{"formula": "cubic ZnPtVLi", "sg": "F-43m", "xc": "PET-OMat-S (machine-learned potential)", "volume [Å³ per atom]": 13.6}
{"formula": "rhombohedral YCsTe2", "sg": "R3m", "xc": "DFT (r2SCAN)", "volume [Å³ per atom]": 39.9}
{"formula": "orthorhombic Pd6TiZr2Mg3", "sg": "Immm", "xc": "PET-MAD-S 1.6 (machine-learned potential)", "volume [Å³ per atom]": 16.8}
{"formula": "rhombohedral Pt3S2", "sg": "R32", "xc": "DFT (LDA)", "volume [Å³ per atom]": 16.4}
{"formula": "B2 MgAu", "sg": "Pm-3m", "case": "+2.25% biaxial strain in the (001) plane", "expt.": "unstrained MgAu (Pm-3m): volume = 17.48 Å³/atom (diffraction)", "xc": "r2SCAN+SOC", "volume [Å³ per atom]": 17.5}
{"formula": "rhombohedral Ag3Co2", "sg": "R-3m", "xc": "HISS", "remark": "doubtful: it relaxed to a cell whose proportions differ from the given one's by over 8%", "volume [Å³ per atom]": 16.2}
{"formula": "hexagonal CoIrNb", "sg": "P6_3/mmc", "case": "at 8 GPa", "xc": "DFT (r2SCAN)", "volume [Å³ per atom]": 13.5}
{"formula": "rhombohedral ZnMgSe2", "sg": "R-3m", "case": "-1.2% biaxial strain in the (10-10) plane", "xc": "DFT (r2SCAN)", "volume [Å³ per atom]": 19.3}
{"formula": "tetragonal WTa2Si2", "sg": "P4/mbm", "xc": "DFT (r2SCAN)", "volume [Å³ per atom]": 15.1}
{"formula": "trigonal Nb2SrPb3O9", "sg": "P-3m1", "xc": "hybrid DFT (HSE06)", "volume [Å³ per atom]": 15.8}
{"formula": "tetragonal Al3AgFeMn", "sg": "I4/mmm", "xc": "PET-OMat-S (machine-learned potential)", "volume [Å³ per atom]": 13.9}
{"formula": "tetragonal CuAuPt2", "sg": "P4/mmm", "xc": "DFT (r2SCAN)", "volume [Å³ per atom]": 14.9}